{"formula": "CoNiBr4", "sg": "C2/m", "case": "sheet, 2 layers", "xc": "rev-vdW-DF2", "workfunction [eV]": 6.02}
{"formula": "Ba2 S1 Te1", "sg": "P4/mmm, tetragonal", "xc": "WC", "remark": "doubtful: it includes the strain energy of another functional's geometry", "excess enthalpy over a mechanical mixture of Fm-3m BaS and Fm-3m BaTe [meV atom⁻¹]": 89.89}
{"formula": "B6 Gd1", "sg": "Pm-3m, cubic", "case": "neutral B vacancy, 28-site supercell, μ_B at the B-rich limit", "xc": "GGA-PBEsol", "defect formation energy [eV]": 3.28}
{"formula": "Cs2SnBr2I4", "sg": "Imm2", "xc": "GGA-PBE", "electron effective mass [m_e]": 0.31}
{"formula": "Li3Sb", "sg": "P63/mmc", "case": "(11-20) surface, 4.6 Å film", "xc": "HSE06@PBE", "CBM depth below vacuum [eV]": 2.38, "lab value": "Li3Sb (hexagonal, P63/mmc): electron affinity 2.9 eV (n-type photocathode)"}
{"formula": "Hf1 Ni1 Si2(1 0 0) surface", "sg": "Pmn2_1, orthorhombic", "case": "film 3.8 angstroms in thickness", "xc": "r²SCAN", "workfunction [eV]": 4.43}
{"formula": "CaCl2-type GeO2", "sg": "Pnnm", "case": "N substituting for O, under -1% of biaxial strain in the (100) plane, 1 in 16", "xc": "GGA-PBEsol", "substitution energy [eV]": 4.36}
{"formula": "CdCl2", "sg": "R-3m", "case": "sheet, 3 layers", "xc": "LDA", "ionization energy [eV]": 8.12}
{"formula": "2H β-GaSe", "case": "Cd-for-Ga substitution, 1/16 substitution", "xc": "PBE+D3(BJ)", "remark": "doubtful: the moment doesn't fit the electron count, so bands are partly filled on this k-mesh", "total spin magnetic moment of the cell [μB]": 0.555, "maximum site-projected spin moment [μB]": 0.025}
{"formula": "chalcopyrite CuGaSe2", "sg": "I-42d", "case": "(110) surface, 8.0 Å film", "xc": "GGA-PBE", "ionization energy [eV]": 5.15}
{"formula": "Al1 As2 In2 P1(0 1 0) surface", "sg": "Cm, monoclinic", "case": "film 6.3 angstroms in thickness", "xc": "GGA-PBE", "mean NN distance [Å]": 2.482, "slab thickness between the outermost nuclei [Å]": 4.826, "minimum interatomic distance [Å]": 2.333}
{"formula": "alpha-PbO2-type SnO2", "sg": "Pbcn", "xc": "rigid-ion Morse (force field)", "V/N [Å³ per atom]": 11.8, "lab value": "SnO2 (P42/mnm): volume 11.91 Å³/atom (diffraction)"}